PBEsol run on Li4SrN2 (I4_1/amd, tetragonal), -1% equibiaxial strain in (001) finished: unit-cell parameter a = 3.749 angstrom, c = 26.82 angstrom, mass density = 2.527 g/cm^3, average nearest-neighbour interatomic distance = 2.047 angstrom, minimum distance from Li to its nearest neighbors = 1.878 angstrom, distance from lithium to the furthest atom in its first coordination sphere = 2.205 angstrom; vs measured: unstrained Li4SrN2 (tetragonal Li4SrN2 type, I41/amd): a = 3.822, c = 27.042 Å (X-ray diffraction)
LDA run on ScTaO4 (I-4m2, tetragonal), uniaxial [100] strain of +3% finished: hole eff. mass (directional harmonic avg.) = 2.064 m_0
r²SCAN run on Hf8C3N3 (C2/m) finished: E_f = -1.35 eV/atom
PBEsol run on ordered In0.75Sc0.25N (Pm, monoclinic), with the lattice vectors of In3AlN4 finished: average nearest-neighbour interatomic distance = 2.073 angstrom, ⟨dNN⟩ (Sc site, 4-fold coordination) = 2.047 angstrom
WC run on Cs2CuScBr6 (P4/mmm) finished: E_f = -1.71 eV/atom
PBEsol run on β-Ga2O3 (C2/m), +3% uniaxial strain along [010] finished: E_strain = 7.113 meV per atom, uniaxial stress σ (positive in tension) = 7.257 GPa
PBEsol run on AlGa3P3N (R3m, rhombohedral) finished: c44 = 49.00 GPa, Poisson's ratio (Hill) = 0.268, Vickers hardness predicted by an empirical model = 8.298 GPa, polycrystalline longitudinal sound velocity = 6.536 km s⁻¹, transverse elastic wave velocity in the polycrystal = 3.680 km s⁻¹, Debye temperature derived from elastic moduli = 469.1 K
PBE run on Ga2AlPAs2 (Imm2, orthorhombic), -1% equibiaxial strain in (001) finished: distance from phosphorus to the furthest atom in its first coordination sphere = 2.395 angstrom, out-of-plane strain normal to (001) = 0.885 %
LDA run on BiSeCl (Pnma, orthorhombic), with the lattice vectors of BiSCl finished: calculated band gap = 1.07 eV
HSE06 run on Pb2ZrSnO6 (P4mm, tetragonal), P4mm site ordering, fraction of unlike pairs = 67% finished: calculated band gap = 3.45 eV
r²SCAN run on Li4TiCO6 (C2, monoclinic), -2% equibiaxial strain in (001) (remark: doubtful) finished: electron effective mass m* = 6.22 m_0
MACE-MPA-0 (machine-learned potential) run on tetragonal BaFe2As2 (I4/mmm), -1.5% biaxial strain in the (110) plane finished: volume = 19.3 Å³ per atom; vs measured: unstrained BaFe2As2 (I4/mmm): volume = 20.43 Å³/atom (293 K, diffraction)
GFN1-xTB (tight binding) run on MoSeS (P-3m1, trigonal) (remark: doubtful: it relaxed to a cell whose proportions differ from the given one's by over 8%) finished: hole eff. mass (directional harmonic avg.) = 1.339 m_0
PBE run on Zr5C2N3 (R-3m, rhombohedral) finished: mass density = 6.920 g/cm^3, average nearest-neighbour interatomic distance = 2.309 angstrom, unit-cell parameter a = 3.287 angstrom, c = 40.18 angstrom, ⟨dNN⟩ (Zr site, 6-fold coordination) = 2.323 angstrom
SevenNet-l3i5+D3(BJ) (machine-learned potential) run on ordered Hf0.5Ti0.5SiN2O (P1, triclinic) finished: bulk modulus B = 101 GPa
LDA run on YScGa2N4 (P4/mmm, tetragonal), with the lattice vectors of YScAl2N4 (remark: doubtful) finished: D(E) averaged from about 0.2 eV below to about 0.2 eV above EF = 0.065 states/eV per atom
r²SCAN run on rock-salt ZrP, at 2.5 GPa finished: calculated band gap = 0.00 eV
PBE run on CoFe2O4 (F-43m, cubic) finished: mass density = 5.301 g/cm^3, average nearest-neighbour interatomic distance = 1.938 angstrom, unit-cell parameter a = 8.378 angstrom, ⟨dNN⟩ (Fe site, 6-fold coordination) = 2.047 angstrom; vs measured: CoFe2O4 (inverse spinel, Fd-3m): density = 5.29 g/cm³ (298 K, X-ray density)
PET-MAD-S 1.6 (machine-learned potential) run on ordered K0.5Na1.5Ga3 (I4mm, tetragonal), -3% equibiaxial strain in (001) finished: E_strain = 12.96 meV per atom, ⟨σ∥⟩ (tension positive) = -3.029 GPa
GFN1-xTB (tight binding) run on AlB5N6 (Cm, monoclinic), at 8 GPa finished: volume = 6.6 Å³ per atom
PBEsol run on ScRuAl2O6 (R3, rhombohedral) finished: E_f = -2.61 eV/atom
PBE+D3(BJ) run on ordered GaSe0.875S0.125 (Cm, monoclinic), applied [100]–[010] shear of +0.75% finished: E_strain = 0.142 meV per atom, shear stress component = 0.263 GPa
GFN1-xTB (tight binding) run on cubic diamond (C) finished: Poisson's ratio (Hill) = 0.137, Vickers hardness predicted by an empirical model = 76.75 GPa, polycrystalline longitudinal sound velocity = 18.36 km s⁻¹, transverse elastic wave velocity in the polycrystal = 11.91 km s⁻¹, Debye temperature derived from elastic moduli = 2195 K; vs measured: Poisson's ratio = 0.07 (diamond, CVD), Vickers hardness = 10060 kgf/mm² (diamond, 298 K), longitudinal speed of sound = 18.2 km/s (diamond, 298 K), transverse speed of sound = 12300 m/s (diamond), Debye temperature = 2200 K (diamond, single crystal, calorimetric)
PBEsol run on ordered In0.5Ga0.5P0.5As0.5 (Pmm2, orthorhombic) finished: calculated band gap = 0.27 eV
PBEsol run on Tl2SnSe3 (P-1) finished: calculated minimum direct band gap = 0.704 eV; vs measured: Tl2SnSe3 (Pnma): band gap = 1.3 eV
PBE run on TiSi (Cmmm, orthorhombic), uniaxial [001] strain of -1.6% finished: D(E) averaged from about 0.2 eV below to about 0.2 eV above EF = 0.610 states/eV per atom, uniaxial stress σ (positive in tension) = -2.794 GPa
PBE run on LiVOS (P3m1) finished: volume = 11.6 Å³ per atom
r²SCAN run on SiP, sheet, +1% biaxial strain in its plane finished: electron effective mass m* = 0.27 m_0
r²SCAN run on RuSi (P6_3/mmc, hexagonal), relaxed from the NiAs structure type finished: D(E) averaged from about 0.2 eV below to about 0.2 eV above EF = 0.472 states/eV per atom, mean Fermi speed = 2.368 10⁵ m/s, structural energy difference relative to the P213 form = 250.7 meV per atom
MACE-MPA-0 (machine-learned potential) run on ScInGa2O6 (Cm, monoclinic), +3% equibiaxial strain in (001) finished: volume = 13.0 Å³ per atom
HSE06@PBE run on ordered MoS1.5Se0.5 (Pmn2_1, orthorhombic), +3% equibiaxial strain in (010) finished: calculated band gap = 0.77 eV; vs measured: MoS1.5Se0.5 (alloy, P63/mmc): optical gap = 1.79 eV (1 layer, photoluminescence)
PBEsol run on ordered Ge0.2Si0.8 (R3m, rhombohedral), +1.5% equibiaxial strain in (0001) finished: electron effective mass m* = 0.27 m_0